Computed values

When Ga4NP2Sb [P3m1] (-1% uniaxial strain along [1-100]) is calculated with r2SCAN, the V/N is 19.8 A^3/atom.

We ran PET-OMAD-S (machine-learned potential) on Ga$_2$PN [Cm] and found that its polycrystalline longitudinal sound velocity is 6.199 km s⁻¹, its shear sound speed (polycrystalline) is 3.472 km s⁻¹ and its Θ$_D$ (elastic) is 462.9 K.

We ran PBEsol on HSE06 bands with spin–orbit coupling on PtHfS$_4$ [P$\bar{3}$m1] and found that its electron mobility averaged over all directions at room temperature is 27.31 cm²/Vs, its μ$_n$ (⊥ c, T = 300 K) is 38.72 cm²/Vs and its μ$_e$ along c at room temperature is 4.495 cm²/Vs.

We ran GW (G0W0 from r2SCAN) on SrTiF5 [C2/c] (at 3 GPa) and found that its theoretical band-gap energy is 4.27 eV.

When SbGa3N3As [Cm] is calculated with HISS, the theoretical direct band gap is 1.232 eV.

We ran PET-OMat-S (machine-learned potential) on In$_2$NiAgAu$_2$ [P$\bar{4}$m2] and found that its V/N is 21.2 A^3/atom.

We ran HSE06 on RuSc$_2$PbO$_6$ [R3] (+2% equibiaxial strain in (0001)) and found that its largest atomic spin magnetic moment is 1.349 μB, its energy difference ΔE with respect to the unstrained lattice is 8.607 meV atom⁻¹ and its half-trace of the in-plane stress tensor (compression negative) is 5.418 GPa.

When SnAu$_2$Sb [R$\bar{3}$m] is calculated with HSE06, the formation energy from the elements is -0.01 eV atom⁻¹.

We ran LDA on W$_2$BaSe$_6$ [C2/m] and found that its effective mass of electrons is 0.39 m0.

We ran r2SCAN on MnO [Cmc21] and found that its V/N is 12.8 A^3/atom. In the lab, MnO (Fm-3m) shows a volume of 10.97 Å³/atom (diffraction).

We ran r2SCAN on SrCaBeP2 [Cmc21] and found that its D$_{calc}$ is 3.011 g/cm³, its average nearest-neighbor distance ⟨d$_{NN}$⟩ is 2.571 Å, its lattice constant a is 4.024 Å, its length of lattice vector b is 15.69 Å, its c-axis length is 6.942 Å and its mean bond length between the Be site and its 4 nearest neighbours is 2.402 Å.

When chalcopyrite cadmium germanium phosphide (+1% equibiaxial strain in (001)) is calculated with PET-OMat-S (machine-learned potential), the energy difference ΔE with respect to the unstrained lattice is 1.344 meV atom⁻¹ and the half-trace of the in-plane stress tensor (compression negative) is 0.905 GPa.

When AgCu [P$\bar{6}$m2] is calculated with HSE06 (remark: without LO-TO splitting), the highest optical phonon frequency at Γ is 184 1/cm.

When VNbMgO$_2$F$_8$ [Cm] is calculated with vdW-DF, the V/N is 15.2 A^3/atom.

We ran rVV10 on SbSeH [P$\bar{1}$] and found that its lowest q = 0 optical phonon frequency ν$_{opt}$ (minus sign if imaginary) is -46.65 1/cm.

When B1 lithium fluoride (+0.8% equibiaxial strain in (110)) is calculated with PET-OMat-S (machine-learned potential), the V/N is 8.5 A^3/atom. Experimentally, unstrained LiF (Fm-3m) has a volume of 8.17 Å³/atom (diffraction).

We ran rev-vdW-DF2 on Lu$_3$C [Immm] and found that its formation energy from the elements is -0.25 eV atom⁻¹.

When ordered CdS$_{0.4}$Te$_{0.6}$ [Imm2] is calculated with PET-MAD-S 1.6 (machine-learned potential), the bulk modulus is 44 GPa.

When In$_3$Cu$_2$TiZr$_2$ [Amm2] is calculated with BLYP, the magnetic moment is 0.05 Bohr magnetons per atom.

We ran rVV10 on SnGaSbTe$_4$ [R3m] and found that its near-Fermi-level density of states (DOS, window half-width ≈ 0.2 eV) is 0.444 states/eV per atom.

When Ni$_2$CoAl$_3$ [P4/mmm] is calculated with PET-OMat-S (machine-learned potential), the formation energy from the elements is -0.63 eV atom⁻¹.

We ran rVV10 on HfSeH2 [R-3m] and found that its hole effective mass (harmonic mean over directions) is 0.547 m0, its Hill-averaged shear modulus G$_H$ is 31.11 GPa, its aggregate Young's modulus Y (VRH) is 78.85 GPa, its C$_{11}$ is 181.1 GPa and its C$_{12}$ is 55.51 GPa.

We ran HSE06 on Ba2LiAuAs2 [P-6m2] and found that its bulk modulus is 46 GPa.

We ran rVV10 on Ge$_2$TiCl$_8$ [C2/m] (remark: without LO-TO splitting) and found that its highest optical phonon frequency at Γ is 316 1/cm.